Simulation summary

When ZnAlAsSe (R3m, rhombohedral) is calculated with HSE06, the HSE06 hole complexity factor is 1.1, the HSE06 hole effective mass along the lightest direction is 0.38 m₀, the HSE06 hole effective mass along the heaviest direction is 1.56 m₀, the HSE06 minimum direct VB1–VB2 splitting near the VBM is 0.08 eV, the assured valence-band Fermi surface complexity factor Nv*K* from HSE06 is 1.1 and the assured HSE06 hole DOS effective mass is 0.53 m₀. When a silver interstitial in Bi₃Ga₅O₁₂ (Ia3̄d, cubic) is calculated with r2SCAN, against HSE06's band edges, the defect donor level below the conduction band edge is 1.08 eV, the energy of the defect's acceptor level (E_VBM = 0) is 3.33 eV and the ionisation energy of the defect's deepest level with respect to the closer band edge is 1.08 eV. We ran r2SCAN0 on NaCa₇(O₂)₈ (P1, triclinic) (remark: the magnetic order is undecided) and found that its magnetic moment per atom is 0.04 μB per atom. When the (110) surface of US2O9 (P-1) is calculated with the study of adsorption in HSE06+D4 (starting from r2SCAN+rVV10's structures), the H adsorption energy (HSE06+D4) is -0.27 eV. When Bi8Ge7NbTe20 (Cm) is calculated with HSE06, the calculated Eg is 0.51 eV. We ran r²SCAN on CaZrV2O8 (I-4m2) and found that its crystal density is 3.97 g/cm3, its E_compound − E_competing phases is -11 meV per atom and its E_coh per atom is 6.39 eV atom⁻¹. We ran r2SCAN+rVV10 on Cd3BeS4 (Pmn21) and found that its formation energy from the elements is -0.89 eV atom⁻¹. We ran r²SCAN on Mg3(BO3)(OH)3 (P63/m) and found that its crystal density is 2.75 g/cm3, its E_compound − E_competing phases is 11 meV per atom and its E_coh per atom is 5.00 eV atom⁻¹. When CdHCl3 (P21) is calculated with r2SCAN+rVV10, the mean atomic volume is 22.7 A^3/atom. When a (0001)-oriented Sr₂Ca₂Al₁₅ surface (R3̄m, rhombohedral) is calculated with r²SCAN, the γ_surf is 0.55 J m⁻². When Ba2ZnO3 (Pnma) is calculated with r²SCAN, the mean atomic volume is 17.2 A^3/atom. Measurements on Ba2ZnO3 (C2/c) find a volume of 17.36 Å³/atom (diffraction). We ran r2SCAN+rVV10 on Li₃BiTe₃ (R3̄, rhombohedral) and found that its formation energy from the elements is -0.78 eV atom⁻¹.